Simulation summary

[GGA-PBE] Be₂Gd₂O₅ (No. 15): shear modulus of elasticity = 81.7 GPa, tensile modulus = 206 GPa
[r2SCAN+rVV10] LiMn4Sb3 (I-4m2): magnetic moment = 0.0 μ_B/atom
[r2SCAN+U] F₁₇K₅O₄V₁₀ (No. 65): computed VBM–CBM gap = 0.1 eV
[HSE] AuFr₃Sn₄ (No. 59): computed VBM–CBM gap = 1.1 eV
[r²SCAN] CsPdBr3 (Pm-3m): shear modulus of elasticity = 21 GPa, tensile modulus = 53 GPa
[r²SCAN] Ni₃O₆Sr (No. 10): computed VBM–CBM gap = 0.5 eV
[r²SCAN] AlAsCa₂O₆ (No. 148): formation energy from the elements = -2.7 eV/atom
[r2SCAN+U] iron(II) chromate (FeCrO₄) (No. 65): V/N = 10 A^3/atom
[r2SCANh] AgAuO₂ (No. 14): magnetic moment = 0.0 μ_B/atom
[HSE] scheelite-type bismuth arsenate: formation energy from the elements = -1.3 eV/atom [measured: BiAsO4 (phase not stated): formation enthalpy = -795.21 kJ/mol, or -1.3736 eV/atom (298.15 K)]
[GGA-PBE] GdO₄Sc₂ (No. 63): computed VBM–CBM gap = 0.0 eV
[r²SCAN] IrLiNbO₆ (No. 102): density = 6.47 g/cm3, atomisation energy per atom = 5.36 eV/atom
[HSE] rubidium tetrafluoroaluminate (RbAlF₄) (No. 123): computed lowest direct bandgap = 9.71 eV, density = 3.65 g/cm3, energy above the convex hull of competing phases = -11 meV per atom
[a fit to the RPA's screening (on r2SCAN's bands)] ClPSr₂ (No. 166): screening parameter μ = 1.20 Å⁻¹
[r²SCAN] AuNaO₄Sr₂ (No. 123): density = 6.46 g/cm3, energy above the convex hull of competing phases = -23 meV per atom, atomisation energy per atom = 4.43 eV/atom
[r²SCAN] CoIn₅Y (No. 123): density = 7.79 g/cm3, energy above the convex hull of competing phases = 1 meV per atom, atomisation energy per atom = 3.28 eV/atom, density of states at the Fermi level = 0.32 per eV per atom
[r²SCAN] GeMn₄S₈ (No. 22): computed VBM–CBM gap = 0.3 eV
[r²SCAN] rubidium acetylide (Rb₂C₂) (No. 189): density = 2.95 g/cm3, energy above the convex hull of competing phases = 227 meV per atom, atomisation energy per atom = 3.99 eV/atom
[r2SCAN+rVV10] AuCsSe₂TeTi (No. 63) (remark: the magnetic order is undecided): max. atomic moment = 0.31 μ_B, μ_0M_s = 0.00 T, absolute spin polarisation at the Fermi level = 0.0 %, energy of the lowest non-ferromagnetic order relative to the ferromagnetic state = -3 meV per magnetic atom
[vdW-DF3-opt2] Mg5O4F2 (P-3m1): exfoliation energy per unit area = 15.6 meV/Å²
[HSE] Cu2GaAlSe4 (I-42m): computed VBM–CBM gap = 1.4 eV [measured: CuAl0.5Ga0.5Se2 (alloy): band gap = 2.21 eV (single crystal, 10 K, from A exciton series, wavelength-modulated reflectivity)]
[r2SCAN+rVV10] GeNaO₅Os (No. 15): magnetic moment = 0.0 μ_B/atom
[HSE] cubic K2SiF6 (Fm-3m) (remark: without LO-TO splitting): highest Γ-point phonon frequency = 737 cm^-1 [measured: highest zone-centre phonon = 722 cm⁻¹ (cubic, powder, infrared and INS)]
[GGA-PBE] LaRh2In (Fm-3m): V/N = 20 A^3/atom
[GGA-PBE] KBOC (K₃B₆O₁₀Cl) (No. 160): magnetic moment = 0.0 μ_B/atom
[HSE] F₆K₂MgNb (No. 225): computed lowest direct bandgap = 2.47 eV
[r²SCAN] BaFeO3 (C2/m): V/N = 13 A^3/atom [measured: BaFeO3 (R3m): volume = 13.08 Å³/atom (293 K, diffraction)]
[GGA-PBE] HgMnF6 (R-3): V/N = 15 A^3/atom
[PBEsol+DMFT at 600 K with no U on the anions] As₂MnO₆ (No. 162), double counting: following, kelvin: 600: proportion of states on the magnetic ions at the poorer edge of the DMFT band gap, defined as 0 if the gap is absent or set by a broad band = 0.0 %
[r2SCAN+rVV10] AlLiO₆Pt₂ (No. 12): magnetic moment = 0.0 μ_B/atom
[r2SCAN+rVV10] Be2ZnP2 (Ibam), no spin: computed lowest direct bandgap = 1.64 eV
[r2SCAN+D4] CI₂OPt (No. 15): density = 5.44 g/cm3, energy above the convex hull of competing phases = 96 meV per atom